{"formula": "matlockite (PbFCl)", "sg": "No. 129", "case": "(001) in-plane biaxial strain of -1.5%", "xc": "RPBE", "calculated smallest direct gap [eV]": 3.642, "measured": "unstrained PbFCl (P4/nmm): optical gap 4.59 eV (single crystal, transmission edge)"}
{"formula": "HfLi8O6", "sg": "No. 148", "case": "uniaxially strained by +1% along [0001]", "xc": "PBE", "hole mass (harmonic mean over directions) [m_e]": 1.574, "energy relative to the unstrained cell [meV/atom]": 0.351, "uniaxial stress, positive in tension [GPa]": 1.580}
{"formula": "Y2MoN2O2", "sg": "P-6m2", "case": "at 2.5 GPa", "xc": "r²SCAN", "volume [Å³ per atom]": 13.5}
{"formula": "Ag3Cl2Br", "sg": "P-6m2", "xc": "PBE", "mean electron mass [electron masses]": 0.24}
{"formula": "In5P3AsSb", "sg": "No. 160", "xc": "PET-OMAD-S (machine-learned potential)", "remark": "without LO-TO splitting", "top optical phonon [cm⁻¹]": 319}
{"formula": "AlBN2", "sg": "No. 160", "case": "(0001) in-plane biaxial strain of +2%", "xc": "PBEsol", "calculated smallest direct gap [eV]": 3.866}
{"formula": "CuNiIr2", "sg": "No. 139", "xc": "PBEsol", "density of states within about 0.2 eV of the Fermi level [states/eV per atom]": 1.348, "mean Fermi velocity [10⁵ m/s]": 2.873}
{"formula": "tetragonal BaTiO3", "sg": "P4mm", "case": "+1.5% biaxial strain in the (001) plane", "xc": "LDA", "calculated band gap [eV]": 1.75, "measured": "unstrained BaTiO3 (tetragonal, P4mm): band gap 3.2 eV"}
{"formula": "Cu2Ni2Co", "sg": "No. 160", "case": "P = 15 GPa", "xc": "PBEsol", "lattice constant a [Å]": 2.417, "lattice constant c [Å]": 29.83, "density [g/cm³]": 10.02, "mean distance to the nearest neighbour [Å]": 2.401, "shortest distance from Co to its first shell of neighbours [Å]": 2.377, "longest distance from Co to its first shell of neighbours [Å]": 2.459}
{"formula": "GeNi4O7", "sg": "No. 173", "xc": "PBE+U", "energy of formation [eV per atom]": -1.33}
{"formula": "ordered Cd0.5Zn0.5Se", "sg": "No. 156", "xc": "PET-OMat-S+D3(BJ) (machine-learned potential)", "volume [Å³ per atom]": 25.6}
{"formula": "ordered CrI0.5Br2.5", "case": "2D sheet", "xc": "r2SCAN+rVV10", "calculated band gap [eV]": 2.05}
{"formula": "CuNiCo", "sg": "No. 156", "case": "uniaxially strained by -2.4% along [11-20]", "xc": "EAM (force field)", "energy relative to the unstrained cell [meV/atom]": 4.456, "uniaxial stress, positive in tension [GPa]": -5.532}
{"formula": "NbTa2N3", "sg": "No. 44", "case": "uniaxially strained by -2.25% along [010]", "xc": "PBEsol", "calculated band gap [eV]": 0.00}
{"formula": "GaTlPAs", "sg": "No. 160", "xc": "PET-MAD-S 1.6 (machine-learned potential)", "lowest optical phonon at the zone centre (negative if imaginary) [cm⁻¹]": 44.92}
{"formula": "InAl5Te3Se3", "case": "2D sheet, +4% equibiaxial in-plane strain", "xc": "r²SCAN", "mean distance to the nearest neighbour [Å]": 2.573, "height between the outermost atoms [Å]": 5.056, "shortest distance from Te to its first shell of neighbours [Å]": 2.687, "longest distance from Te to its first shell of neighbours [Å]": 2.734}
{"formula": "Al2In5PAs6", "sg": "No. 44", "case": "(001) in-plane biaxial strain of -0.5%", "xc": "PET-OMat-S+D3(BJ) (machine-learned potential)", "volume [Å³ per atom]": 26.2}
{"formula": "Li3VTe3S", "sg": "R3m", "xc": "PBEsol", "elastic constant C13 [GPa]": 9.37, "elastic constant C33 [GPa]": 18.17, "elastic constant C44 [GPa]": 7.64}
{"formula": "NiNaO2", "sg": "No. 63", "case": "AFM stacking of FM (110) layers", "xc": "PBEsol", "net moment [μB per atom]": 0.00}
{"formula": "NdNaS2", "sg": "No. 166", "case": "ε_biax = +1% in the (0001) plane, all other strains zero", "xc": "PET-OMat-S+D3(BJ) (machine-learned potential)", "remark": "without LO-TO splitting", "top optical phonon [cm⁻¹]": 257}
{"formula": "GeSi5N8", "sg": "I-4", "case": "+2.25% biaxial strain in the (100) plane", "xc": "GFN1-xTB (tight binding)", "volume [Å³ per atom]": 10.9}
{"formula": "ordered Hf0.75Ti0.25N", "sg": "No. 221", "case": "uniaxially strained by +1% along [111]", "xc": "r²SCAN", "lattice constant a [Å]": 4.466, "density [g/cm³]": 11.92, "mean distance to the nearest neighbour [Å]": 2.233, "shortest distance from Ti to its first shell of neighbours [Å]": 2.233, "longest distance from Ti to its first shell of neighbours [Å]": 2.233, "mean transverse strain [%]": -0.295}
{"formula": "ordered ZnS0.75Te0.25", "sg": "No. 8", "case": "P = 6 GPa", "xc": "PBE", "lattice constant a [Å]": 14.37, "lattice constant b [Å]": 3.877, "lattice constant c [Å]": 6.672, "density [g/cm³]": 4.893, "mean distance to the nearest neighbour [Å]": 2.339, "shortest distance from S to its first shell of neighbours [Å]": 2.291}
{"formula": "AlGa2BN4", "sg": "No. 6", "case": "(001) in-plane biaxial strain of -1%", "xc": "PBE", "mean electron mass [electron masses]": 0.36}
{"formula": "Pd3Ni5", "sg": "Pm", "case": "-1.2% biaxial strain in the (001) plane", "xc": "SevenNet-0 (machine-learned potential)", "volume [Å³ per atom]": 12.8}
{"formula": "ZnNiO2", "sg": "R-3m", "xc": "PBEsol", "calculated band gap [eV]": 0.40}
{"formula": "WZ InP", "xc": "PBE", "lattice constant a [Å]": 4.206, "lattice constant c [Å]": 6.901, "density [g/cm³]": 4.578, "mean distance to the nearest neighbour [Å]": 2.578, "shortest distance from In to its first shell of neighbours [Å]": 2.578, "longest distance from In to its first shell of neighbours [Å]": 2.586, "measured": "InP (P63mc): a = 4.142, c = 6.801 Å (nanostructure, X-ray diffraction); InP (cubic, F-43m): density 4.81 g/cm³ (300 K)"}
{"formula": "InAg2Au", "sg": "No. 156", "xc": "PBE", "resistivity times mean free path, ρλ (in the basal plane) [10⁻¹⁶ Ω m²]": 12.05, "resistivity times mean free path, ρλ (along c) [10⁻¹⁶ Ω m²]": 12.87}
{"formula": "KLaHf2O6", "sg": "Fm-3m", "xc": "PBE", "bulk modulus [GPa]": 169}
{"formula": "MgCuRbF4", "sg": "No. 123", "xc": "LDA", "calculated band gap [eV]": 0.00}
{"formula": "PbGeO2", "sg": "No. 36", "case": "cell parameters taken from SnGeO2", "xc": "HSE06@PBE", "calculated band gap [eV]": 2.28}
{"formula": "Li8TiO6", "sg": "R-3", "xc": "PBE", "lowest optical phonon at the zone centre (negative if imaginary) [cm⁻¹]": 195.2, "mean electronic relative permittivity": 3.757, "long-wavelength refractive index (mean over directions)": 1.938, "birefringence (extraordinary less ordinary index)": 0.030}